Simulation summary

Formula  Symmetry  System  Theory  Remark  Result  experimental value
L12 Au3Pt  -  uniaxially strained by +0.5% along [111]  MACE-MPA-0 (machine-learned potential)  -  volume 17.4 Å³/atom  -
Sn2CGe  R3m  -  DFT-PBEsol  -  volume 21.8 Å³/atom  -
Mo2NbVO10  P4mm  -  DFT-PBE  doubtful  lattice constant c 4.448 Å  -
Hf2Zr3N5  C2/m  +1.5% shear strain between [001] and [010]  DFT-PBEsol  -  density of states within about 0.2 eV of the Fermi level 0.320 states/eV per atom; energy relative to the unstrained cell 1.675 meV/atom; shear stress 3.075 GPa  -
RuSi2  Fm-3m  -  DFT-PBEsol  -  volume 14.9 Å³/atom  -
B1 PbSe  -  -  DFT (LDA)  -  bulk modulus 59 GPa  bulk modulus = 54 GPa (clausthalite)
AlCrO2Cl2  Pmm2  uniaxially strained by +1.5% along [010]  SCAN  doubtful  mean electron effective mass 1.60 m_e  -
Mo2W2S5Se3  P3m1  (0001) biaxial strain, ε = -1.5%  PBE+D3(BJ)  -  strain normal to the (0001) plane 0.530 %  -
Ge3Si5  P3m1  (0001) biaxial strain, ε = -2%  DFT-PBE  -  strain normal to the (0001) plane 0.643 %  -
MgZn2O3  Cmc21  +1.5% biaxial strain in the (001) plane  DFT-PBE  -  lattice constant a 3.347 Å; lattice constant b 17.29 Å; lattice constant c 5.186 Å; density 4.493 g/cm³; mean distance to the nearest neighbour 2.007 Å; shortest distance from Mg to its first shell of neighbours 2.000 Å  -
w-BN  -  uniaxially strained by +3% along [0001]  DFT-r2SCAN  without LO-TO splitting  highest zone-center phonon frequency 1123 cm-1  unstrained BN (hexagonal, AA' stacking, P63/mmc): highest zone-centre phonon = 1367 cm⁻¹ (infrared spectroscopy)
NbSeTe  P3m1  (0001) biaxial strain, ε = -1.2%  PBE+D3(BJ)  -  strain normal to the (0001) plane 0.665 %  -
TbMn8Ge3  C2/c  -  DFT-PBE  -  volume 13.8 Å³/atom  -
Co3GeSi2  Cmmm  -  DFT-PBEsol  -  net magnetic moment 0.26 μB/atom  -
monoclinic AgO  -  -  HSE06@PBE  doubtful: the step to a band edge, which was taken from another method's bands, may not hold here  theoretical smallest direct gap 0.635 eV  -
Al10TaNb  R-3  -  DFT-r2SCAN  -  formation energy -0.24 eV/atom  -
Fe2Sr3O5Br2  I4/mmm  +2.25% strain along [001], no Poisson relaxation  PBE+D3(BJ)  -  density of states within about 0.4 eV of the Fermi level 0.337 states/eV per atom; spin polarisation near the Fermi level -26.11 %; largest spin moment on one atom 3.280 μB; energy relative to the unstrained cell 0.655 meV/atom; uniaxial stress, positive in tension 0.735 GPa  unstrained Fe2Sr3O5Br2 (I4/mmm): ordered moment = 4.07 μB (for Fe, 2 K, neutron powder diffraction)
WZ InAs  -  -  DFT-PBE  -  lowest optical phonon at the zone centre (negative if imaginary) 38.72 cm⁻¹  -
ZnGeO2  Cmc2_1  -  TASK  -  mean electron effective mass 0.36 m_e  -
W2HfS3Se3  -  nanosheet, in-plane εxx = εyy = +1%  DFT-r2SCAN  doubtful  electron affinity 5.47 eV  -
Ni4ZrSrP4  C2/m  -  PET-OMat-S (machine-learned potential)  -  volume 14.1 Å³/atom  -
cubic CdS  F-43m  -  TPSS  -  theoretical band gap 1.35 eV  band gap = 2.4 eV (sphalerite)
LiH4BiO4  P2/m  -  PBE+D3(BJ)  -  volume 9.8 Å³/atom  -
NbTa2K3O9  P4/mmm  -  DFT-PBEsol  -  mean electron effective mass 0.40 m_e  -
AsPN2Cl4  Cm  -  PBE+D3(BJ)  -  theoretical smallest direct gap 2.946 eV  -
IrCo2NiGe4  P4/mmm  -  DFT-PBEsol  -  formation energy -0.09 eV/atom  -
InScN2  R-3m  (0001) biaxial strain, ε = -1%  DFT-PBE  -  volume 12.2 Å³/atom  -
AlInN2  P3m1  -  optB86b-vdW  -  volume 13.1 Å³/atom  -
cubic AlSb  -  (110) biaxial strain, ε = +1.5%  mBJ  -  mean electron effective mass 0.20 m_e  unstrained AlSb (F-43m): electron mass = 0.3 m_e (optical)
SbFeO2F2  C2/c  at 8 GPa  DFT-r2SCAN  -  volume 11.9 Å³/atom  SbFeO2F2 (C2/c) at ambient pressure: volume = 13.15 Å³/atom (293 K, diffraction)
W3ZrC2  P6_3/mmc  -  DFT-PBEsol  -  volume 13.3 Å³/atom  -
ZrMoN2  P4/mmm  -  MACE-MPA-0 (machine-learned potential)  -  shear modulus (Hill average) 91.30 GPa; Young's modulus (Hill average) 247.3 GPa; elastic constant C11 395.7 GPa; elastic constant C12 289.7 GPa; elastic constant C13 155.2 GPa; elastic constant C33 552.9 GPa  -